DFT results

According to PET-OMat-S (machine-learned potential), CuCoS2 in R-3m (remark: without LO-TO splitting) has a highest zone-center phonon of 295 cm-1.
At the PET-MAD-S 1.6 (machine-learned potential) level, In2Ga5As7 in P1 (remark: without LO-TO splitting) shows a highest zone-center phonon of 254 cm-1.
At the MACE-MPA-0 (machine-learned potential) level, V<sub>2</sub>Ti<sub>2</sub>Si<sub>3</sub>Ge in Pm, No. 6 (remark: without LO-TO splitting) shows a highest zone-center phonon of 438 cm-1.
According to DFT-PBEsol, CuAl in P4/mmm, No. 123 (uniaxial strain ε = -1.5% along [110]) (remark: without LO-TO splitting) has a highest zone-center phonon of 266 cm-1.
According to SevenNet-0 (machine-learned potential), NbTaC<sub>2</sub> in Imm2, No. 44 (remark: without LO-TO splitting) has a highest zone-center phonon of 531 cm-1.
At the MACE-MPA-0 (machine-learned potential) level, SnSiO<sub>4</sub> in C2, No. 5 (remark: without LO-TO splitting) shows a highest zone-center phonon of 1106 cm-1.
According to SevenNet-0 (machine-learned potential), Co<sub>2</sub>CuScS<sub>4</sub> in P4/mmm, No. 123 (remark: doubtful: it relaxed to a cell whose proportions differ from the given one's by over 8%; without LO-TO splitting) has a highest zone-center phonon of 394 cm-1.
At the r2SCAN+rVV10 level, indium antimonide-I (remark: without LO-TO splitting) shows a highest zone-center phonon of 178 cm-1. In experiments on it, the highest zone-centre phonon is 180 cm⁻¹ (zinc blende, Raman spectroscopy).
According to DFT-PBEsol, TaZrCN in P4/mmm, No. 123 (remark: without LO-TO splitting) has a highest zone-center phonon of 616 cm-1.
At the DFT-PBEsol level, NiHfSi in F-43m, No. 216 (under biaxial strain of +3% in the (001) plane, other dimensions fixed) (remark: without LO-TO splitting) shows a highest zone-center phonon of 299 cm-1.
According to DFT-PBEsol, Nb2CAl MAX phase in P63/mmc (remark: without LO-TO splitting) has a highest zone-center phonon of 655 cm-1.
According to rev-vdW-DF2, alpha-tin selenide in Pnma, No. 62 (-2.4% (100) biaxial strain) (remark: without LO-TO splitting) has a highest zone-center phonon of 173 cm-1.
At the PET-OMAD-S (machine-learned potential) level, TaHfSi in Ima2, No. 46 (remark: without LO-TO splitting) shows a highest zone-center phonon of 376 cm-1.
At the PET-MAD-S 1.6 (machine-learned potential) level, Y5Al2N7 in R-3m (remark: without LO-TO splitting) shows a highest zone-center phonon of 652 cm-1.
At the SevenNet-0 (machine-learned potential) level, Sn2SiGeS8 in Pmmm (remark: doubtful: it relaxed to a cell whose proportions differ from the given one's by over 8%; without LO-TO splitting) shows a highest zone-center phonon of 511 cm-1.
According to DFT-PBEsol, HgCd<sub>2</sub>Te<sub>3</sub> in I-4m2, No. 119 (under biaxial strain of -2.4% in the (001) plane, other dimensions fixed) (remark: without LO-TO splitting) has a highest zone-center phonon of 160 cm-1.